Simulation summary

InGaAl2P4 (Pmm2) was studied in HSE06, where its calculated direct gap E_g,dir equals 2.328 eV.
VCu3S3Se (R3m) (uniaxially strained by +0.75% along [11-20]) was studied in B3LYP, where its calculated direct gap E_g,dir equals 2.603 eV, its strain energy E_s equals 0.180 meV per atom and its axial stress under uniaxial loading (tensile positive) equals 0.347 GPa.
Within r2SCAN, VAuO3 (Cm) is found to have a calculated direct gap E_g,dir of 1.774 eV.
Within HSE06+D3(BJ), germanium disulphide (P63mc) (with the lattice vectors of TiS2) is found to have a calculated direct gap E_g,dir of 1.666 eV.
ordered Mg0.4Cd0.6Te (I-4m2) was studied in optB88-vdW, where its calculated direct gap E_g,dir equals 1.181 eV. In experiments on Mg0.4Cd0.6Te (alloy, F-43m), the band gap is 2.35 eV (film, 5 K).
Within DD-r²SCANH+SOC, lanthanum yttriate (P-6m2) is found to have a calculated direct gap E_g,dir of 4.890 eV.
Within HISS, cadmium selenogallate (P-42m) is found to have a calculated direct gap E_g,dir of 2.423 eV. In experiments on CdGa2Se4 (I-4), the smallest direct gap is 2.41 eV (direct, optical absorption).
Within r²SCANh, AlInAu2S2Se2 (C2) is found to have a calculated direct gap E_g,dir of 2.790 eV.